Computed values

When AlBNAs in P-6m2, hexagonal is calculated with rVV10 (remark: doubtful: it relaxed to a cell whose proportions differ from the given one's by over 8%), the bulk modulus is 69 GPa.
When KLaZr2O6 in Pmm2 is calculated with MACE-MPA-0 (machine-learned potential), the bulk modulus is 131 GPa.
When Ni2AsSb in P-6m2, hexagonal is calculated with MACE-MPA-0 (machine-learned potential), the bulk modulus is 118 GPa.
When Co2Ni2AlSi7 in Fmm2, orthorhombic is calculated with PET-OMat-S (machine-learned potential), the bulk modulus is 142 GPa.
When wurtzite CdS in P63mc, hexagonal is calculated with DFT (PBEsol), the bulk modulus is 61 GPa. In experiments on it, the bulk modulus is 59 GPa (hexagonal, polycrystal, 293 K).
We ran PBE+D3(BJ) on BiSbTe3 in R3m, rhombohedral and found that its bulk modulus is 39 GPa.
We ran r2SCAN meta-GGA on NaLi5Bi2 in P3m1 and found that its bulk modulus is 24 GPa.
When Cd2ZnSeTe2 in P3m1, trigonal is calculated with DFT (PBE), the bulk modulus is 41 GPa.
When La2GeI2 in R-3m is calculated with rev-vdW-DF2, the bulk modulus is 24 GPa.
We ran optB88-vdW on AlBAs2 in R3m, rhombohedral and found that its bulk modulus is 83 GPa.
When ScGaN2 in P4/mmm, tetragonal is calculated with DFT (PBEsol), the bulk modulus is 209 GPa.
When Mn3Co3Ni4 in P4mm, tetragonal is calculated with MACE-MPA-0 (machine-learned potential), the bulk modulus is 129 GPa.
We ran DFT (PBEsol) on ScN in Fm-3m (on the lattice of InN) and found that its bulk modulus is 126 GPa. Experimentally, ScN (Fm-3m) has a bulk modulus of 221 GPa (powder, synchrotron XRD in a diamond anvil cell to 53.9 GPa).
We ran MACE-MPA-0 (machine-learned potential) on Hf4Ti4Si5 in Cmmm, orthorhombic (remark: doubtful: it relaxed to a cell whose proportions differ from the given one's by over 8%) and found that its bulk modulus is 111 GPa.
We ran Stillinger-Weber (force field) on Zn7SSe6 in Imm2, orthorhombic and found that its bulk modulus is 69 GPa.
When Heusler TiAlRu2 is calculated with DFT (PBE), the bulk modulus is 210 GPa.
We ran MACE-MPA-0 (machine-learned potential) on Ba2NbPbO6 in P4/mmm, tetragonal and found that its bulk modulus is 110 GPa.
When zinc-blende GaAs in F-43m is calculated with DFT (PBEsol), the bulk modulus is 71 GPa. Experiment gives it a bulk modulus of 75.3 GPa (298 K, adiabatic).
We ran DFT (PBEsol) on Pb4C3Ge in P-4m2, tetragonal and found that its bulk modulus is 70 GPa.
We ran SevenNet-l3i5 (machine-learned potential) on BaCaW2S6 in P4/mmm, tetragonal and found that its bulk modulus is 96 GPa.
We ran DFT (PBEsol) on LaO in Fm-3m (on the lattice of SmO) and found that its bulk modulus is 206 GPa.
We ran PET-OMat-S (machine-learned potential) on TaW4N5 in P-6m2, hexagonal and found that its bulk modulus is 353 GPa.
When CoPt2Ni in Cm, monoclinic is calculated with EAM (force field), the bulk modulus is 222 GPa.
We ran PET-OMAD-S (machine-learned potential) on TaP in I41md, tetragonal and found that its bulk modulus is 202 GPa. When it is measured, the bulk modulus is 225 GPa (synchrotron XRD in a diamond anvil cell).
When HfSO5 in Pnma, orthorhombic is calculated with DFT (PBE), the bulk modulus is 105 GPa.
We ran DFT-LDA on CsCl-type LiMg and found that its bulk modulus is 29 GPa.
We ran PET-OMat-S (machine-learned potential) on VTaNbC3 in P3m1, trigonal and found that its bulk modulus is 290 GPa.
We ran PET-OMat-S (machine-learned potential) on HfZrGe2O8 in P422, tetragonal and found that its bulk modulus is 220 GPa.
We ran DFT (PBE) on Rh in Fm-3m and found that its bulk modulus is 252 GPa. In the lab, Rh (Fm-3m) shows a bulk modulus of 270.4 GPa (298 K, isothermal).
When AuLiTe4 in P2/c is calculated with PET-MAD-S 1.6 (machine-learned potential), the bulk modulus is 21 GPa.
We ran DFT (PBEsol) on HgZnSeTe in R3m and found that its bulk modulus is 48 GPa.
When Hf3Si3N8 in C2 is calculated with SevenNet-0 (machine-learned potential), the bulk modulus is 173 GPa.